Calculations on LaNiSn in P63/mmc, No. 194 with r²SCAN (remark: doubtful: it relaxed to a cell whose proportions differ from the given one's by over 8%) yield an atomic volume of 24.5 Å^3/atom.
Calculations on NiW in Pm-3m with LDA yield an average DOS within approximately ±0.2 eV of the Fermi level of 1.394 states/eV per atom and a mean carrier speed at the Fermi energy of 3.334 10⁵ m/s.
Calculations on FrAgSnCl2F4 in C2, No. 5 (+0.8% (001) biaxial strain) with r²SCAN+rVV10 yield an electron effective mass m* of 0.58 m₀.
Calculations on HfSiC2 in R3m, No. 160 (uniaxial [0001] strain of +2.25%) with r²SCAN yield a mean transverse normal strain of -0.503 %.
With LDA, we obtain for Mg3MnO4 in Cmmm, No. 65 a maximum spin magnetic moment on a single atom of 4.319 Bohr magnetons.
Calculations on Ti2MoWAg6Al6 in Fmmm (-2.4% uniaxial strain along [010]) with LDA yield an average DOS within approximately ±0.4 eV of the Fermi level of 0.724 states/eV per atom.
With SevenNet-0 (machine-learned potential), we obtain for Rb2TeO2F4 in I4/m, No. 87 an atomic volume of 21.0 Å^3/atom.
Calculations on HfSn2Te6 in C2/m, No. 12 (uniaxial [001] strain of -1.5%) with r²SCAN+D3(BJ) yield an a of 15.19 Å, a unit-cell edge length b of 3.995 Å, a unit-cell edge length c of 9.763 Å, a mass density of 6.800 g/cm³, a mean NN distance of 2.899 Å and a d_min(Sn–first shell) of 2.920 Å.
With vdW-DF3-opt2, we obtain for Sn2CdO2I2 in C2/m, No. 12 (constrained to the Pb2CdO2I2 lattice) a calculated minimum direct energy gap of 1.733 eV.
Calculations on Bi2TeO6 in Aea2 with r²SCAN yield a hole effective mass (harmonic mean over directions) of 2.863 m₀.
Calculations on MgZn5S3Te3 in P3m1, No. 156 (under uniaxial strain of +1.5% in the [11-20] direction, other dimensions fixed) with LDA (remark: doubtful: the gap is so narrow that the bands may be inverted) yield an electron effective mass m* of 0.11 m₀.
With GGA-PBEsol, we obtain for Ga3AlN3P in R3m, No. 160 (-1.5% biaxial (0001) strain at constant perpendicular cell length) (remark: doubtful: the gap is so narrow that the bands may be crossed or inverted) a calculated band-gap energy of 0.12 eV.
Calculations on LiAgAl2Se4 in I-42m, No. 121 with BLYP yield an E_f of -1.03 eV atom⁻¹.
Calculations on Bi3SbSeTe5 in R3m, No. 160 (+1% (0001) biaxial strain) with rev-vdW-DF2 yield an atomic volume of 33.5 Å^3/atom.
With r²SCAN+D3(BJ), we obtain for C2N2S in Cmce a median optical transition energy E_med of 7.743 eV.
With HSE, we obtain for Pb3Nb2O8 in R-3m an E_f of -1.99 eV atom⁻¹.
Calculations on C14H24Si2 in C2/m, No. 12 with r²SCAN+rVV10 yield an atomic volume of 9.5 Å^3/atom. When C14H24Si2 (C2/m) is measured, the volume is 10.27 Å³/atom (173 K, diffraction).
With r²SCAN, we obtain for MgZnSe2 in P4/mmm, No. 123 an atomic volume of 19.7 Å^3/atom.
With GGA-PBEsol, we obtain for CaFeBi2O6 in R3, No. 146 a spectral reflectance at 589 nm of 24.38 %, a RI at 589 nm of 2.816, a k at 589 nm of 0.578, a RI at 193 nm of 1.702 and a k at 193 nm of 1.936.
With GGA-PBEsol, we obtain for Pb2Sc2O5 in P4/mmm, No. 123 (constrained to the Ba2Sc2O5 lattice) an electron effective mass m* of 0.26 m₀.
With N12-SX, we obtain for C14H24N2NiO15P4 in C2/c, No. 15 (-1% (001) biaxial strain) a net magnetic moment μ of 0.03 μB per atom.
Calculations on Nb2CoZn in P4/mmm, No. 123 with r²SCAN yield an atomic volume of 14.9 Å^3/atom.
With r²SCAN, we obtain for Ge4SiC5 in Cm, No. 8 an average DOS within approximately ±0.2 eV of the Fermi level of 0.102 states/eV per atom.
With HSE, we obtain for In2Ga3Al3As8 in P3m1 (P3m1 order with 30% unlike pairs) an E_f of -0.48 eV atom⁻¹.
With MACE-MPA-0 (machine-learned potential), we obtain for Ca4PSe2Cl in I4/mmm, No. 139 a bulk modulus B of 44 GPa.
With GGA-PBEsol, we obtain for lanthanum trifluoride in Pmmn, No. 59 (remark: doubtful) a hole effective mass (harmonic mean over directions) of 2.094 m₀.
With r²SCAN, we obtain for Hf5TaVC3 in P3m1 a mass density of 11.99 g/cm³, a mean NN distance of 2.336 Å, an a of 3.210 Å, a unit-cell edge length c of 18.00 Å and an average V-site bond length (6 nearest neighbors) of 2.908 Å.
With PBEsol+DMFT, we obtain for Nb5Ni in Cmmm, No. 65 a calculated band-gap energy of 0.00 eV.
Calculations on NbMnRuGa in F-43m, No. 216 (-4.5% (001) biaxial strain) with GGA-PBEsol yield a net magnetic moment μ of 0.22 μB per atom.
Calculations on W2SSe2Te in P3m1 (+0.8% biaxial strain in the (0001) plane) with evGW0@r²SCAN yield a calculated minimum direct energy gap of 1.325 eV.
Calculations on Ag2PtI3Br in Amm2, No. 38 with LDA (remark: without LO-TO splitting) yield a maximum zone-center phonon frequency (no LO-TO splitting) of 239 cm^-1.
Calculations on TiSiC2 in R3m (R3m order with 25% unlike pairs) with HSE yield a calculated band-gap energy of 1.74 eV.